Calculated properties

Measurements on PdMg (Pm-3m) find a volume of 15.78 Å³/atom (diffraction).
Q: What does r²SCAN give for CsCl-type PdMg (Pm-3m)?
A: The volume is 15.7 Å³ per atom.

In the lab, CuGaO2 (Pna21) shows a volume of 11.90 Å³/atom (293 K, diffraction).
Task: estimate the PET-OMat-S (machine-learned potential) result for CuGaO2 (Pna21).
Answer: volume 12.3 Å³ per atom

Task: estimate the GGA-PBE result for ScBN2 (R-3m).
Answer: volume 8.4 Å³ per atom

As measured, unstrained PbO2 (P42/mnm) has a volume of 13.87 Å³/atom (diffraction).
Task: estimate the PW91 result for β-PbO2 (P42/mnm) (-3% uniaxial strain along [001]).
Answer: volume 15.3 Å³ per atom

Q: What does GGA-PBEsol give for BaAl2HfO6 (R32)?
A: The volume is 10.7 Å³ per atom.

Task: estimate the PBEsol+D3(BJ) result for ordered In0.5Al0.5P0.5As0.5 (R3m).
Answer: volume 23.4 Å³ per atom

Task: estimate the GGA-PBEsol result for Ni4AlAs3 (P-3m1) (P-3m1 order with 25% unlike pairs).
Answer: volume 13.8 Å³ per atom

In the lab, unstrained CsSnI3 (Pnma) shows a volume of 43.59 Å³/atom (300 K, diffraction).
Task: estimate the GGA-PBE result for alpha-CsSnI3 (Pm-3m) (-0.8% uniaxial strain along [001]).
Answer: volume 50.4 Å³ per atom

Task: estimate the DFT-LDA result for ScTaV2Re2 (Imm2).
Answer: volume 15.4 Å³ per atom

Q: What does GGA-PBEsol give for Rb2AgInF6 (Fm-3m)?
A: The volume is 17.6 Å³ per atom.

Task: estimate the GGA-PBEsol result for ordered Ge0.8125Si0.1875 (Cm).
Answer: volume 22.3 Å³ per atom

Q: What does GGA-PBE give for PtPdAu6 (P4/mmm) (-1.2% biaxial strain in the (001) plane)?
A: The volume is 17.2 Å³ per atom.

Task: estimate the PET-OMat-S (machine-learned potential) result for In3AlP2As2 (Cm) (-2% biaxial strain in the (001) plane).
Answer: volume 25.7 Å³ per atom

Q: What does GGA-PBEsol give for β-GaAlO3?
A: The volume is 9.9 Å³ per atom.

In experiments on SnTe (Fm-3m), the volume is 31.11 Å³/atom (diffraction).
Task: estimate the PET-OMat-S (machine-learned potential) result for rock salt SnTe (Fm-3m).
Answer: volume 32.8 Å³ per atom

Task: estimate the r2SCAN+D3(BJ)-ATM result for In2SeS (P-6m2) (P-6m2 order with 0% unlike pairs).
Answer: volume 28.2 Å³ per atom

In experiments on unstrained Nd2CuO4 (I4/mmm), the volume is 13.45 Å³/atom (20 K, diffraction).
Q: What does r²SCAN give for Nd2CuO4 (I4/mmm) (-1.5% biaxial strain in the (001) plane)?
A: The volume is 12.9 Å³ per atom.

Q: What does GGA-PBEsol give for Zr2CN (P4/mmm)?
A: The volume is 12.2 Å³ per atom.

Measurements on unstrained CsCl (Fm-3m) find a volume of 43.24 Å³/atom (diffraction).
Q: What does revPBE+D3 give for β-CsCl (+2% uniaxial strain along [110])?
A: The volume is 46.2 Å³ per atom.

In the lab, Hf3N4 (I-43d) shows a volume of 10.75 Å³/atom (diffraction).
Q: What does MACE-MPA-0 (machine-learned potential) give for spinel Hf3N4?
A: The volume is 13.1 Å³ per atom.

In the lab, CdTe (F-43m) shows a volume of 34.01 Å³/atom (diffraction).
Task: estimate the RPBE result for CdTe (P63/mmc).
Answer: volume 30.3 Å³ per atom

Task: estimate the PET-OMat-S (machine-learned potential) result for CoCuSbAs (P3m1).
Answer: volume 16.7 Å³ per atom

In experiments on SnO2 (P42/mnm), the volume is 11.91 Å³/atom (diffraction).
Q: What does rigid-ion Morse (force field) give for tetragonal rutile SnO2?
A: The volume is 12.0 Å³ per atom.

Task: estimate the PET-MAD-S 1.6 (machine-learned potential) result for MgGa2GeN4 (I-4) (+3% biaxial strain in the (110) plane).
Answer: volume 12.1 Å³ per atom